Calculated properties

DFT-PBEsol run on BiScSr2O6 (C2/c) finished: density = 6.372 g/cm³, average nearest-neighbor distance ⟨dNN⟩ = 2.179 Å, unit-cell edge length a = 8.132 Å, cell length b = 8.214 Å, lattice parameter c = 8.195 Å, lattice angle β of the conventional cell = 90.04 deg
DFT-PBE run on TaLi2SbO6 (R3) finished: density = 5.840 g/cm³, average nearest-neighbor distance ⟨dNN⟩ = 2.003 Å, unit-cell edge length a = 5.283 Å, lattice parameter c = 14.56 Å, average distance from the Sb site to its 6 nearest neighbors = 2.022 Å
DFT-r2SCAN run on WCdCu2O4 (I4mm) finished: density = 6.353 g/cm³, average nearest-neighbor distance ⟨dNN⟩ = 2.000 Å, unit-cell edge length a = 5.617 Å, lattice parameter c = 8.075 Å, average distance from the W site to its 4 nearest neighbors = 1.891 Å
DFT-PBEsol run on Au2SiPSb (Amm2) finished: density = 9.004 g/cm³, average nearest-neighbor distance ⟨dNN⟩ = 2.417 Å, unit-cell edge length a = 10.25 Å, cell length b = 3.533 Å, lattice parameter c = 11.71 Å, mean first-shell distance at the Si site = 2.452 Å
rev-vdW-DF2 run on strontium monoxide (P4/nmm) finished: density = 5.165 g/cm³, average nearest-neighbor distance ⟨dNN⟩ = 2.452 Å, unit-cell edge length a = 4.429 Å, lattice parameter c = 3.396 Å, average distance from the Sr site to its 4 nearest neighbors = 2.452 Å [expt.: SrO (rock salt, Fm-3m): density 4.99 g/cm³ (300 K, X-ray density)]
DFT-r2SCAN run on cobalt monoaluminide (P213) finished: density = 5.996 g/cm³, average nearest-neighbor distance ⟨dNN⟩ = 2.358 Å, unit-cell edge length a = 4.566 Å, average distance from the Co site to its 7 nearest neighbors = 2.447 Å [expt.: Co0.4989Al0.4989 (alloy, B2, Pm-3m): density 6000 kg/m³ (polycrystal)]
DFT (LDA) run on B2 VMn finished: density = 7.908 g/cm³, average nearest-neighbor distance ⟨dNN⟩ = 2.435 Å, unit-cell edge length a = 2.812 Å, average distance from the V site to its 8 nearest neighbors = 2.435 Å [expt.: a = 2.904 Å (powder, X-ray Debye-Scherrer)]
DFT-PBEsol run on ordered Ba0.5Sr0.5Hf0.5Zr0.5O3 (Pmmm) finished: density = 6.893 g/cm³, average nearest-neighbor distance ⟨dNN⟩ = 2.236 Å, unit-cell edge length a = 4.142 Å, cell length b = 5.860 Å, lattice parameter c = 5.863 Å, average distance from the Sr site to its 12 nearest neighbors = 2.918 Å
DFT-r2SCAN run on ordered Sn1.5Ge0.5C (P63mc) finished: density = 6.319 g/cm³, average nearest-neighbor distance ⟨dNN⟩ = 2.270 Å, unit-cell edge length a = 3.784 Å, lattice parameter c = 19.19 Å, mean first-shell distance at the Sn site = 2.262 Å
rev-vdW-DF2 run on Lu2Ge2O5 (P-3m1) finished: density = 7.428 g/cm³, average nearest-neighbor distance ⟨dNN⟩ = 2.271 Å, unit-cell edge length a = 3.404 Å, lattice parameter c = 12.82 Å, average distance from the Lu site to its 3 nearest neighbors = 2.110 Å
DFT-PBE run on Sn4Cu2AuNi (P3m1) finished: density = 8.985 g/cm³, average nearest-neighbor distance ⟨dNN⟩ = 2.628 Å, unit-cell edge length a = 4.175 Å, lattice parameter c = 10.50 Å, average distance from the Ni site to its 8 nearest neighbors = 2.649 Å
DFT-r2SCAN run on CoPtNi2Si4 (Pm) finished: density = 7.979 g/cm³, average nearest-neighbor distance ⟨dNN⟩ = 2.285 Å, unit-cell edge length a = 5.182 Å, cell length b = 3.390 Å, lattice parameter c = 5.731 Å, lattice angle β of the conventional cell = 90.44 deg
DFT-PBEsol run on W2TeO9 (Cmmm) finished: density = 5.948 g/cm³, average nearest-neighbor distance ⟨dNN⟩ = 1.903 Å, unit-cell edge length a = 7.395 Å, cell length b = 12.69 Å, lattice parameter c = 3.804 Å, average distance from the Te site to its 6 nearest neighbors = 1.910 Å
DFT-r2SCAN run on Au3La3As4 (I-43d) finished: density = 9.133 g/cm³, average nearest-neighbor distance ⟨dNN⟩ = 2.825 Å, unit-cell edge length a = 9.833 Å, average distance from the Au site to its 8 nearest neighbors = 2.878 Å
DFT-PBEsol run on Na2Cd3Se4 (P-43m) finished: density = 4.646 g/cm³, average nearest-neighbor distance ⟨dNN⟩ = 2.706 Å, unit-cell edge length a = 6.299 Å, average distance from the Se site to its 5 nearest neighbors = 2.720 Å
DFT-PBEsol run on ZrNi4Zn (F-43m), -1.6% uniaxial strain along [001] finished: density = 8.752 g/cm³, average nearest-neighbor distance ⟨dNN⟩ = 2.467 Å, minimum distance from Zr to its nearest neighbors = 2.743 Å, longest Zr–X distance (X = first-shell neighbor) = 2.889 Å, mean lateral strain ε_lat = 0.612 %
DFT-PBEsol run on hexagonal diamond elemental silicon finished: density = 2.328 g/cm³, average nearest-neighbor distance ⟨dNN⟩ = 2.348 Å, unit-cell edge length a = 3.825 Å, lattice parameter c = 6.325 Å, shortest interatomic distance involving Si = 2.348 Å [expt.: a = 3.8, c = 6.28 Å (δ-Si, α-La type, decompressed from β-Si); Si (Fd-3m): density 2.33 g/cm³ (bulk)]
DFT-PBE run on ZrSiC2 (P3m1) finished: density = 4.419 g/cm³, average nearest-neighbor distance ⟨dNN⟩ = 2.000 Å, unit-cell edge length a = 3.326 Å, lattice parameter c = 11.24 Å, average distance from the Zr site to its 4 nearest neighbors = 2.151 Å
DFT-PBEsol run on NiCrCa2O6 (P4/mmm) finished: density = 4.668 g/cm³, average nearest-neighbor distance ⟨dNN⟩ = 1.971 Å, unit-cell edge length a = 3.746 Å, lattice parameter c = 7.271 Å, average distance from the Cr site to its 6 nearest neighbors = 1.848 Å
DFT-r2SCAN run on MgCd2BeS4 (P3m1) finished: density = 3.652 g/cm³, average nearest-neighbor distance ⟨dNN⟩ = 2.357 Å, unit-cell edge length a = 3.934 Å, lattice parameter c = 13.11 Å, average distance from the Be site to its 4 nearest neighbors = 2.282 Å
PBE+D3(BJ) run on tetragonal SiS2 (I-42d) finished: density = 2.401 g/cm³, average nearest-neighbor distance ⟨dNN⟩ = 2.141 Å, unit-cell edge length a = 5.396 Å, lattice parameter c = 8.759 Å, shortest interatomic distance involving Si = 2.141 Å [expt.: a = 5.42, c = 8.718 Å (diffraction); SiS2 (orthorhombic, Ibam): density 2.04 g/cm³]
DFT-PBEsol run on CdCuNaTe2 (P-4m2) finished: density = 5.504 g/cm³, average nearest-neighbor distance ⟨dNN⟩ = 2.808 Å, unit-cell edge length a = 4.503 Å, lattice parameter c = 6.758 Å, average distance from the Cd site to its 4 nearest neighbors = 2.826 Å
DFT-PBEsol run on PdCdMg4As4 (Pm) finished: density = 5.022 g/cm³, average nearest-neighbor distance ⟨dNN⟩ = 2.625 Å, unit-cell edge length a = 6.855 Å, cell length b = 4.177 Å, lattice parameter c = 7.112 Å, lattice angle β of the conventional cell = 91.13 deg
DFT-PBEsol run on LiHTa2O6 (R3) finished: density = 7.066 g/cm³, average nearest-neighbor distance ⟨dNN⟩ = 1.797 Å, unit-cell edge length a = 5.072 Å, average distance from the H site to its 6 nearest neighbors = 2.224 Å
DFT-PBEsol run on AlB6N4Sb3 (Cm) finished: density = 5.048 g/cm³, average nearest-neighbor distance ⟨dNN⟩ = 1.815 Å, unit-cell edge length a = 7.875 Å, cell length b = 2.688 Å, lattice parameter c = 15.96 Å, lattice angle β of the conventional cell = 91.70 deg
DFT-PBE run on ordered MgGe0.5Si0.5O3 (R3), R3 order with 12% unlike pairs finished: density = 4.178 g/cm³, average nearest-neighbor distance ⟨dNN⟩ = 1.833 Å, unit-cell edge length a = 4.995 Å, lattice parameter c = 27.07 Å
DFT-PBEsol run on Ti2ZrN3 (P-3m1) finished: density = 6.257 g/cm³, average nearest-neighbor distance ⟨dNN⟩ = 2.145 Å, unit-cell edge length a = 3.060 Å, lattice parameter c = 7.496 Å, average distance from the Ti site to its 6 nearest neighbors = 2.127 Å
DFT-r2SCAN run on SnHfSr2O6 (Fm-3m) finished: density = 6.924 g/cm³, average nearest-neighbor distance ⟨dNN⟩ = 2.210 Å, unit-cell edge length a = 8.170 Å
DFT (LDA) run on CoAuCuIn (F-43m), -3.6% biaxial strain in the (110) plane finished: density = 13.45 g/cm³, average nearest-neighbor distance ⟨dNN⟩ = 2.526 Å, minimum distance from In to its nearest neighbors = 2.522 Å, longest In–X distance (X = first-shell neighbor) = 2.666 Å
PBE+D3(BJ) run on WO2 (Fm-3m) finished: density = 12.02 g/cm³, average nearest-neighbor distance ⟨dNN⟩ = 2.132 Å, unit-cell edge length a = 4.923 Å, shortest interatomic distance involving W = 2.132 Å [expt.: WO2 (δ, P21/c): density 10.82 g/cm³ (theoretical (X-ray) density)]
PBE+D3(BJ) run on CaK2H2I2 (P4/mmm) finished: density = 2.788 g/cm³, average nearest-neighbor distance ⟨dNN⟩ = 2.779 Å, unit-cell edge length a = 4.644 Å, lattice parameter c = 10.33 Å, mean first-shell distance at the I site = 3.104 Å
DFT-PBEsol run on GeZn2O3 (P63mc) finished: density = 5.314 g/cm³, average nearest-neighbor distance ⟨dNN⟩ = 1.990 Å, unit-cell edge length a = 3.250 Å, lattice parameter c = 17.18 Å, average distance from the Ge site to its 4 nearest neighbors = 2.219 Å